Simulation summary

CuBiTe2 [R3m, #160], at 2 GPa by PET-MAD-S 1.6 (machine-learned potential) → mean atomic volume 31.5 A^3/atom
Fe2CoNi [Pmmm] by r2SCAN+rVV10 → N(E) within ~0.2 eV of EF 0.785 states/eV per atom, ⟨vF⟩ 3.587 10⁵ m/s, spin polarization ratio near the Fermi energy -66.34 %, max. atomic spin moment ms 2.791 μ_B
HfNb2TiC4 [R3m] by DFT-r2SCAN → mass per unit volume 8.471 g/cm^3, avg. NN distance rNN 2.232 Å, a 3.173 Å, c-axis lattice parameter 31.03 Å, average nearest-neighbor distance at the 6-coordinate Ti site 2.211 Å
GeSi2O6 [C222], at 3 GPa by PET-OMAD-S (machine-learned potential) → mean atomic volume 14.3 A^3/atom
GaB5N4P2 [Amm2, #38] by DFT (LDA) → calculated E_gap 0.00 eV
ScInN2 [P-3m1, #164], +2.4% uniaxial strain along [0001] by PET-MAD-S 1.6 (machine-learned potential) → energy relative to the unstrained structure 7.711 meV per atom, applied uniaxial stress (σ > 0 for tension) 8.548 GPa
MgTiO3 [P4mm] by DFT-PBE (remark: doubtful) → effective mass of electrons 1.07 m_e
Pb3MgS4 [R-3m, #166] by PET-MAD-S 1.6 (machine-learned potential) → lowest zone-centre optic mode frequency (negative when imaginary) 37.77 cm⁻¹
BaSrZr2O6 [P4mm, #99], on the lattice of BaSrTi2O6 by LAK → calculated lowest direct bandgap 4.488 eV
one-dimensional long-period superstructure PdCu3 [P4/mmm], at 4.5 GPa by WC → N(E) within ~0.4 eV of EF 0.299 states/eV per atom
WHfS4 [Cmmm] by r2SCAN+rVV10 → N(E) within ~0.2 eV of EF 0.659 states/eV per atom
Ta4NiC3 [P6_3/mmc, #194] by DFT-PBE → heat of formation -0.48 eV/atom
KCrAs2S7 [C2, #5] by DFT-HSE06 → net spin moment 0.27 μB/atom
kesterite-type Cu2ZnSnS4, +1% biaxial strain in the (001) plane by DFT-PBEsol → a 5.436 Å, c-axis lattice parameter 10.63 Å, mass per unit volume 4.646 g/cm^3, avg. NN distance rNN 2.312 Å, min. Cu–1NN distance 2.286 Å, largest Cu–ligand distance in the first coordination shell 2.288 Å [measured: unstrained Cu2ZnSnS4 (I-4): a = 5.425, c = 10.867 Å (powder X-ray diffraction); unstrained Cu2ZnSnS4 (tetragonal, I-4): density = 4.49 g/cm³]
LiY2Si2 [P4/mbm, #127] by DFT-r2SCAN → calculated E_gap 0.00 eV
GaBAsSb [R3m, #160] by DFT (LDA) → ⟨vF⟩ 9.618 10⁵ m/s, c11 149.2 GPa, c12 61.79 GPa, c13 29.78 GPa, c33 104.3 GPa, c44 -5.48 GPa
In5PSb4 [R3m, #160] by DFT-PBEsol (remark: doubtful) → N(E) within ~0.2 eV of EF 0.050 states/eV per atom
LaHfNO2 [Pmma, #51], at 12 GPa by DFT-r2SCAN → a 5.811 Å, length of lattice vector b 3.899 Å, c-axis lattice parameter 5.838 Å, mass per unit volume 9.124 g/cm^3, avg. NN distance rNN 2.114 Å, min. O–1NN distance 1.996 Å
Mg2SnGeO6 [R3, #146] by r2SCAN0 → calculated E_gap 6.15 eV
W6Ir5Pt [Pmm2, #25], at 5 GPa by DFT-PBEsol → mean atomic volume 14.6 A^3/atom
Ga2S2Te [I4/mmm] by PET-MAD-S 1.6 (machine-learned potential) → c11 -14.43 GPa, c12 167.2 GPa, c13 65.16 GPa, c33 94.26 GPa, c44 -2.33 GPa
Sn5Ge3 [Cm, #8] by DFT-r2SCAN → mass per unit volume 5.548 g/cm^3, avg. NN distance rNN 2.677 Å, a 16.37 Å, length of lattice vector b 4.396 Å, c-axis lattice parameter 7.620 Å, angle between the a and c axes of the conventional cell 117.7 deg
Cd2Sb2O7 [C2/m, #12] by DFT-PBEsol → effective mass of electrons 0.22 m_e
rock-salt InN [Fm-3m, #225], started as Cmcm by PET-OMAD-S (machine-learned potential) → mean atomic volume 12.6 A^3/atom [measured: InN (P63mc): volume = 15.39 Å³/atom (diffraction)]
CoHf2 [Fm-3m] by RPBE → c44 10.82 GPa, VRH Poisson's ratio 0.398
SnPb2S3 [I4/mmm, #139], -1.5% uniaxial strain along [001] by DFT (LDA) → mean atomic volume 23.7 A^3/atom
GaScO3 [Cm] by MACE-MPA-0 (machine-learned potential) → mean atomic volume 12.1 A^3/atom
Pb2CuCdO4 [P4/mmm] by LDA+U → N(E) within ~0.2 eV of EF 0.108 states/eV per atom
NiCo3Si8 [R-3m, #166], at 4 GPa by DFT (LDA) → mean atomic volume 12.1 A^3/atom
Ga3PAs2 [I-4m2, #119] by GFN1-xTB (tight binding) → c44 37.83 GPa, VRH Poisson's ratio 0.282, empirically predicted hardness HV 4.655 GPa, polycrystalline P-wave velocity 4.701 km s⁻¹, polycrystalline transverse sound velocity 2.589 km s⁻¹, Debye temperature ΘD from the average sound velocity 300.1 K
MnFe2Co4Ni5 [Pmm2, #25], +0.8% biaxial strain in the (001) plane by DFT-PBE → largest Ni–ligand distance in the first coordination shell 2.538 Å, out-of-plane strain ε⊥ for the (001) orientation -0.959 %
Pb2ZrRuO6 [P4/mmm] by MACE-MPA-0 (machine-learned potential) → mean atomic volume 14.0 A^3/atom